When GeSiO4 in No. 65 (biaxial ε_∥ = +2.4%, (001) plane) is calculated with DFT-PBEsol (remark: without LO-TO splitting), the highest phonon wavenumber at q = 0 (without LO–TO splitting) is 828 cm⁻¹.

When InCrO3 in No. 161 is calculated with vdW-DF2, the calculated E_gap is 1.16 eV.

When LuAlO3 in No. 12 (under an applied pressure of 4 GPa) is calculated with PET-OMat-S+D3(BJ) (machine-learned potential), the atomic volume is 10.9 Å^3/atom.

When ScGaAl2N4 in No. 6 (biaxial ε_∥ = -1.6%, (001) plane) is calculated with mBJ, the calculated E_gap is 4.28 eV.

When Nb3Mo3PtAl in No. 146 (-1% [0001] uniaxial strain) is calculated with DFT-PBE, the avg. transverse strain ε_T is 0.369 %.

When ScTaSnAs in Pmmn is calculated with DFT-PBEsol, the heat of formation is -0.43 eV atom⁻¹.

When Hf2Zr3VN6 in No. 156 is calculated with PET-OMAD-S (machine-learned potential), the heat of formation is -1.75 eV atom⁻¹.

We ran DFT-PBEsol on NiAgCu4Al2 in No. 160 (+1.6% [11-20] uniaxial strain) and found that its atomic volume is 12.6 Å^3/atom.

We ran r2SCAN+rVV10 on V3S4 in No. 12 (ferromagnetic configuration) and found that its magnetic moment per atom is 0.28 μB per atom.

In experiments on NaScO2 (R-3m), the volume is 11.77 Å³/atom (diffraction). When NaScO2 in No. 141 is calculated with DFT-PBE, the atomic volume is 11.7 Å^3/atom.

When CO2 in No. 46 is calculated with DFT-PBEsol, the CBM effective mass is 1.06 m0.

We ran DFT-PBE on MnTe in No. 63 (-1.2% [010] uniaxial strain) and found that its magnetic moment per atom is 0.00 μB per atom.

When Co6ZnGeC2 in No. 123 (biaxial ε_∥ = -0.8%, (001) plane) is calculated with DFT-r2SCAN, the atomic volume is 10.0 Å^3/atom.

When MgPbO2 in P4mm (at 3 GPa) is calculated with PET-MAD-S 1.6 (machine-learned potential) (remark: doubtful: it relaxed to a cell whose proportions differ from the given one's by over 8%), the atomic volume is 16.2 Å^3/atom.

When NaZn2Mg2 in No. 139 is calculated with DFT (LDA), the density of states N(E) averaged over approximately E_F ± 0.2 eV is 0.399 states/eV per atom.

When MgZnSe2 in No. 8 (-1.2% [001] uniaxial strain) is calculated with DFT-PBEsol, the maximum distance from Mg to its first-shell neighbors is 2.575 angstrom and the avg. transverse strain ε_T is 0.410 %.